DFT results

r2SCAN meta-GGA predicts that tetragonal RbTlMgF4 (I4mm, tetragonal) has a hole mass (in the ab plane) of 0.84 m_e.
r2SCAN meta-GGA predicts that Ru2CrSb (Fm-3m) has a mean Bader basin volume (Ru) of 16.7 Å³, a mean Bader basin volume (Cr) of 10.1 Å³ and a mean Bader basin volume (Sb) of 16.2 Å³.
r2SCAN meta-GGA gives orthorhombic Y2NiGaGe5 (Amm2, orthorhombic) (remark: metallic, and in good metals electrons carry most of the heat) an electronic thermal conductivity by Wiedemann Franz at 300 K of 16 W/(m K), a bulk over shear modulus of 1.60, a longitudinal sound speed of 5.03 km/s, a transverse sound speed of 2.94 km/s, a mean sound speed of 3.26 km/s, a Debye temperature of 363 K and a minimum lattice thermal conductivity of 0.85 W/(m K).
r2SCAN meta-GGA gives orthorhombic LaYSi3 (Cmcm, orthorhombic) an elastic constant (C44) of 38.0 GPa, an elastic constant (C55) of 84.7 GPa and an elastic constant (C66) of 64.6 GPa.
r²SCAN+rVV10 gives orthorhombic Cs2CoPt2Se4 (Fmmm, orthorhombic) a field gradient Vzz (Cs) of -7.16 ×10²¹ V/m², a field gradient's asymmetry (Cs) of 0.08, a quadrupole coupling size (Cs) of 0.594 MHz, a highest NQR line (Cs) of 0.127 MHz, a field gradient Vzz (Co) of 11.2 ×10²¹ V/m² and a field gradient's asymmetry (Co) of 0.30.
r2SCAN meta-GGA gives orthorhombic CaMn2AsN (Cmcm, orthorhombic) an electrons per atom (filled shells, Mn 3d) of 5.6, a band centre from the valence band top (filled shells, Mn 3d) of -2.94 eV, an electrons per atom (filled shells, As 4s) of 1.7, a band centre from the valence band top (filled shells, As 4s) of -11.81 eV, an electrons per atom (filled shells, As 4p) of 4.4 and a band centre from the valence band top (filled shells, As 4p) of -3.76 eV.
r2SCAN meta-GGA predicts that orthorhombic La2ScHfPt2 (Ibam, orthorhombic) has an electrons per atom (filled shells, La 5d) of 2.3, a band centre from the Fermi level (filled shells, La 5d) of -1.53 eV, an electrons per atom (filled shells, La 4f) of 0.1, a band centre from the Fermi level (filled shells, La 4f) of -1.84 eV, an electrons per atom (filled shells, Sc 3d) of 1.8 and a band centre from the Fermi level (filled shells, Sc 3d) of -2.02 eV.
r²SCAN+U predicts that monoclinic Ba3CoMn2O9 (C2/m, monoclinic) has a hole mass (along b) of 1.2 m_e, a hole mass (along a) of 10 m_e and a hole mass (normal to the ab plane) of 42 m_e.
r2SCAN meta-GGA gives Li5GaO4 (Pbca) a mean electron mass of 0.57 m_e.
r2SCAN meta-GGA predicts that monoclinic SrMo2O4(AsO4)2 (P21/c, monoclinic) has a mean electron mass of 3.10 m_e.
r2SCAN meta-GGA gives CaScAl4 (F-43m) an elastic constant (C11) of 155 GPa, an elastic constant (C12) of 36.7 GPa and an elastic constant (C44) of 54.5 GPa.
r2SCAN meta-GGA gives Na4P4O12·4H2O (P-1) a bulk modulus of 30 GPa.
r2SCAN meta-GGA gives cubic ScNi2Zn (Fm-3m, cubic) a reflectance (450 nm) of 52 %, a reflectance (550 nm) of 47 %, a reflectance (633 nm) of 54 % and a reflectance (650 nm) of 55 %.
r2SCAN meta-GGA gives ScZrSnC (P63mc) a field gradient Vzz (Sc) of 1.38 ×10²¹ V/m², a field gradient's asymmetry (Sc) of 0.00, a quadrupole coupling size (Sc) of 7.33 MHz, a highest NQR line (Sc) of 1.57 MHz, a field gradient Vzz (Zr) of 3.61 ×10²¹ V/m² and a field gradient's asymmetry (Zr) of 0.00.
r2SCAN meta-GGA predicts that tetragonal lithium monosilicide (LiSi) (I41/a, tetragonal) has a permittivity at 633 nm (ε1) of 20 and a permittivity at 633 nm (ε2) of 23.
r2SCAN meta-GGA predicts that orthorhombic PbC4N6 (Pnma, orthorhombic) has a volume of 14.8 Å³/atom. In experiments on it, the volume is 14.69 Å³/atom (293 K, diffraction).